{"formula": "Mn3IrCu2Al6", "sg": "P2/m", "case": "at 4.5 GPa", "xc": "PBE", "DOS near EF (about ±0.4 eV) [states/eV per atom]": 0.468, "spin polarization around the Fermi energy [%]": -23.48, "maximum local spin moment [Bohr magnetons]": 2.131}
{"formula": "hexagonal CaCdGe", "sg": "P-62m", "xc": "PBEsol", "ρ [g/cm³]": 5.572, "mean nearest-neighbour distance [angstrom]": 2.860, "unit-cell edge length a [angstrom]": 7.234, "c lattice constant [angstrom]": 4.441, "mean bond length between the Ge site and its 9 nearest neighbours [angstrom]": 2.967, "experimental value": "a = 7.306, c = 4.479 Å (hexagonal P-62m, powder XRD)"}
{"formula": "trigonal NiPt3Al6", "sg": "P3m1", "xc": "PBEsol", "V/N [A^3/atom]": 15.3}
{"formula": "orthorhombic Ca3SiSe", "sg": "Imma", "case": "(001)-plane biaxial strain: -3%, cell clamped out of plane", "xc": "r2SCAN", "hole eff. mass (directional harmonic avg.) [m₀]": 0.655, "strain-induced change in total energy [meV/atom]": 13.28, "average in-plane stress (tensile positive) [GPa]": -2.446}
{"formula": "SnSb2Te4", "case": "2D sheet, ε_biax = +1% in plane", "xc": "HSE06@PBE", "calculated band gap [eV]": 0.74}
{"formula": "zinc-blende AlP", "xc": "PBEsol", "V/N [A^3/atom]": 20.5}
{"formula": "monoclinic SiGe", "sg": "Cm", "case": "uniaxial [100] strain of +3%", "xc": "PBE", "remark": "doubtful: the gap is so narrow that the bands may be crossed or inverted", "calculated smallest direct gap [eV]": 0.179}
{"formula": "PbSiS4", "sg": "I-4", "case": "at 1.5 GPa", "xc": "PBEsol", "volume change [%]": -8.061}
{"formula": "zinc-blende GaN", "sg": "F-43m", "xc": "PBE", "heat of formation [eV/atom]": -0.46, "experimental value": "GaN (P63mc): formation enthalpy = -37.7 kcal/mol (standard heat of formation extracted from N2 equilibrium pressure curve, equilibrium N2 pressure)"}
{"formula": "orthorhombic PbGeSSe", "sg": "Pmn2_1", "case": "[001]–[100] shear strain: +1.5%", "xc": "RPBE", "conduction-band effective mass [m₀]": 0.17}
{"formula": "Co2ZrSi2", "sg": "I4/mmm", "xc": "PBEsol", "N(EF) [states/eV per atom]": 0.477}
{"formula": "calcite-type SrCO3", "sg": "R-3c", "xc": "PBEsol", "V/N [A^3/atom]": 14.3, "experimental value": "SrCO3 (Pnma): volume = 12.84 Å³/atom (diffraction)"}
{"formula": "Nb5MoN6", "sg": "Amm2", "xc": "PET-OMAD-S (machine-learned potential)", "wavenumber of the lowest-lying optical phonon at the Brillouin zone centre (negative if imaginary) [cm^-1]": 159.0}
{"formula": "RuNiSi4", "sg": "P4/mmm", "xc": "LDA", "wavenumber of the lowest-lying optical phonon at the Brillouin zone centre (negative if imaginary) [cm^-1]": 132.1}
{"formula": "monoclinic Pb2OF2", "sg": "C2/m", "xc": "r2SCAN", "remark": "doubtful: it includes the strain energy of another functional's geometry", "heat of formation [eV/atom]": -2.02}
{"formula": "rhombohedral Zn2SeTe", "sg": "R3m", "case": "+0.5% (0001) biaxial strain", "xc": "PBEsol", "calculated band gap [eV]": 0.51, "experimental value": "unstrained ZnSe0.5Te0.5 (alloy, F-43m): band gap = 2.3 eV"}